Simulation summary

[PBEsol] Ge4ScBi3Te10 [Pm], biaxial ε∥ = +1.5%, (001) plane: volume = 31.4 Å³/atom
[PBEsol] PtPd2NiSi4 [Pm]: volume = 14.0 Å³/atom
[PBEsol] Ti2VMoN2 [Imm2]: volume = 11.7 Å³/atom
[r2SCAN] Al3Te2S [P-3m1]: volume = 22.2 Å³/atom
[PBEsol] rock-salt CdTe [Fm-3m]: volume = 27.0 Å³/atom; vs experimental value: CdTe (F-43m): volume = 34.01 Å³/atom (diffraction)
[PBEsol] scandium aluminate (ScAlO3) [R3]: volume = 10.3 Å³/atom; vs experimental value: ScAlO3 (Pnma): volume = 9.30 Å³/atom (293 K, diffraction)
[PBE] 4H-silicon carbide [P63mc], initial symmetry P63mc: volume = 10.7 Å³/atom; vs experimental value: SiC (24-layer polytype, R3m): volume = 10.37 Å³/atom (diffraction)
[PBEsol] alpha-cesium chloride, biaxial ε∥ = -0.75%, (111) plane: volume = 33.5 Å³/atom; vs experimental value: unstrained CsCl (Pm-3m): volume = 34.84 Å³/atom (diffraction)
[PBE] YZrCo6 [R3m]: volume = 13.9 Å³/atom
[PBE] Si2GeO6 [C222], biaxial ε∥ = -2.4%, (001) plane: volume = 14.6 Å³/atom
[LDA] VCr3Si4 [R3]: volume = 11.8 Å³/atom
[PET-OMAD-S (machine-learned potential)] anatase TiO2 [I41/amd], -0.5% biaxial strain in the (110) plane: volume = 11.2 Å³/atom; vs experimental value: unstrained TiO2 (I41/amd): volume = 11.37 Å³/atom (298 K, diffraction)
[PET-OMAD-S (machine-learned potential)] platinum silicide (PtSi) [P63/mmc]: volume = 15.7 Å³/atom; vs experimental value: PtSi (Pnma): volume = 14.95 Å³/atom (diffraction)
[PBE] Rb2KVF6 [Fm-3m], uniaxial strain ε = -3.6% along [111]: volume = 17.8 Å³/atom; vs experimental value: unstrained Rb2KVF6 (Fm-3m): volume = 17.36 Å³/atom (diffraction)
[PBE+U] Eu5CuPb3 [P63/mcm]: volume = 34.2 Å³/atom
[PBE] Pb6SSe2Te3 [C2]: volume = 32.3 Å³/atom
[PBE] KNbO3 [P4mm]: volume = 13.4 Å³/atom; vs experimental value: volume = 12.98 Å³/atom (diffraction)
[RPBE] 2H-gallium phosphide: volume = 21.7 Å³/atom; vs experimental value: GaP (F-43m): volume = 20.24 Å³/atom (diffraction)
[rigid-ion Morse (force field)] Zn2NiO3 [P-3m1], biaxial ε∥ = -3%, (0001) plane: volume = 8.7 Å³/atom
[LDA] ScSb3Se4Te2 [R3m], -0.5% biaxial strain in the (0001) plane: volume = 26.6 Å³/atom
[r2SCAN] Fe6Co5Ni [Cmmm], -0.5% biaxial strain in the (001) plane: volume = 11.4 Å³/atom
[PBE+D3(BJ)] HgZn2PBi [P4mm]: volume = 24.2 Å³/atom
[r2SCAN] Ti2Ag [I4/mmm]: volume = 17.1 Å³/atom
[PBE] Bi2RuFeO6 [R3]: volume = 12.8 Å³/atom
[GFN1-xTB (tight binding)] hexagonal-diamond Ge [P63/mmc]: volume = 24.4 Å³/atom; vs experimental value: Ge (Fd-3m): volume = 22.63 Å³/atom (298 K, diffraction)
[PET-OMat-S (machine-learned potential)] MnFeNi2 [Pmmm] (remark: doubtful: it relaxed to a cell whose proportions differ from the given one's by over 8%): volume = 11.7 Å³/atom
[AM05] Ga2NP [P3m1]: volume = 15.8 Å³/atom
[MACE-MPA-0 (machine-learned potential)] hcp zinc [P63/mmc]: volume = 15.2 Å³/atom; vs experimental value: volume = 15.21 Å³/atom (diffraction)
[GFN1-xTB (tight binding)] beta-silicon nitride, biaxial ε∥ = +1%, (0001) plane: volume = 11.5 Å³/atom; vs experimental value: unstrained Si3N4 (P63/m): volume = 10.39 Å³/atom (200 K, diffraction)
[MS2] HfMo [Pm-3m]: volume = 17.8 Å³/atom
[GFN1-xTB (tight binding)] ordered WS0.5Se1.5 [P-6m2], 15% unlike-species pairs, P-6m2 ordering: volume = 18.3 Å³/atom
[PBEsol] HgZn3S2Se2 [Amm2], biaxial ε∥ = +1%, (010) plane: volume = 22.4 Å³/atom